trigonal Rb$_2$PtF$_6$ (space group P$\bar{3}$m1) was studied in GGA-PBE, where its E$_f$ equals -2.17 eV per atom. Within GGA-PBE, orthorhombic Nb$_4$CN$_3$ (space group Pmmm) is found to have a DOS within ~0.2 eV of E$_F$ of 0.478 states/eV per atom. Within r²SCAN, VRh2Sn (space group I4/mmm) (-0.5% biaxial strain in the (001) plane) is found to have a net magnetic moment μ of 0.46 μB per atom. Within GGA-PBE, hexagonal CrTi$_6$C$_4$Nb (space group P$\bar{6}$m2) is found to have an E$_f$ of -0.55 eV per atom. cubic Rb$_2$SiF$_6$ (space group Fm$\bar{3}$m) (uniaxial strain ∥ [001]: +1%) was studied in GGA-PBEsol, where its elastic strain energy equals 0.236 meV atom⁻¹ and its uniaxial normal stress (compression negative) equals 0.238 GPa. Within vdW-DF2, MgO (space group F-43m) is found to have a V/N of 12.7 Å3/atom. Experiment gives MgO (Fm-3m) a volume of 9.34 Å³/atom (diffraction). Within GGA-PBE, trigonal CdHgSTe (space group P3m1) (+1.6% (0001) biaxial strain) is found to have an elastic strain energy of 3.349 meV atom⁻¹ and an average in-plane normal stress (+ tensile, − compressive) of 1.034 GPa. Within GGA-PBEsol, 15R-ZnS (under +1.12% shear between [1$\bar{1}$00] and [0001]) is found to have a directionally averaged hole effective mass (harmonic mean) of 0.389 m0, an elastic strain energy of 0.225 meV atom⁻¹ and a σ$_{shear}$ of 0.332 GPa. When unstrained ZnS (phase not stated) is measured, the hole mass is 0.58 m_e (300 K, zincblende and wurtzite not distinguished). Within DFT-LDA, hexagonal MoReTe$_4$ (space group P$\bar{6}$m2) is found to have a net magnetic moment μ of 0.05 μB per atom. Within GFN1-xTB (tight binding), rhombohedral Sn$_3$Si$_5$ (space group R3m) (+2.4% biaxial strain parallel to (0001), zero out-of-plane strain) is found to have an elastic strain energy of 11.90 meV atom⁻¹ and an average in-plane normal stress (+ tensile, − compressive) of 2.960 GPa. Within mBJ, monoclinic LuAlSi$_2$O$_7$ (space group C2/c) (with the lattice vectors of LuScSi$_2$O$_7$) (remark: doubtful) is found to have a directionally averaged hole effective mass (harmonic mean) of 2.977 m0. monoclinic BiNiPbO$_5$ (space group C2/m) was studied in PBE+U, where its E$_f$ equals -1.16 eV per atom. Mg2Sn3O5 (space group I-4m2) (on the lattice of Mg2Zn3O5) was studied in GGA-PBEsol, where its DOS within ~0.2 eV of E$_F$ equals 0.219 states/eV per atom. tetragonal Si$_2$GeC (space group P$\bar{4}$m2) was studied in DFT-LDA, where its V/N equals 14.8 Å3/atom. Within GGA-PBEsol, K5AgSe3 (space group P-62m) (-0.75% biaxial strain in the (0001) plane) is found to have a calculated smallest valence-to-conduction band gap at the same k-point of 1.119 eV. AuGaSe2 (space group P3m1) was studied in GGA-PBE, where its a equals 4.258 Å, its c-axis lattice parameter equals 6.804 Å, its D$_{calc}$ equals 6.600 g/cm³ and its mean NN distance equals 2.513 Å. CsNbWO6 (space group Imma) was studied in GGA-PBEsol, where its V/N equals 15.6 Å3/atom. Within r²SCAN, monoclinic Li$_3$Fe$_4$NbO$_8$ (space group C2/m) is found to have a maximum spin magnetic moment on a single atom of 3.650 Bohr magnetons. spinel Si$_3$N$_4$ (under an applied pressure of 16 GPa) was studied in GFN1-xTB (tight binding), where its V/N equals 8.5 Å3/atom. As measured, Si3N4 (P63/m) at ambient pressure has a volume of 10.40 Å³/atom (295 K, diffraction). NiCu (space group R-3m) was studied in MACE-MPA-0 (machine-learned potential), where its V/N equals 11.4 Å3/atom. Within DFT-LDA, trigonal SnGeCO (space group P3m1) is found to have an E$_f$ of -0.23 eV per atom. Within PBE+D3(BJ), NbW3S7Se (space group Cm) (+2% uniaxial strain along [100]) is found to have a DOS within ~0.4 eV of E$_F$ of 0.240 states/eV per atom, an elastic strain energy of 1.096 meV atom⁻¹ and a uniaxial normal stress (compression negative) of 1.093 GPa. Within WC, tetragonal ScAuGe (space group P4$_2$22) is found to have a DOS within ~0.4 eV of E$_F$ of 0.696 states/eV per atom. Within PBE0@PBE, BaSrPb2O6 (space group Imm2) is found to have a calculated electronic band gap of 1.45 eV.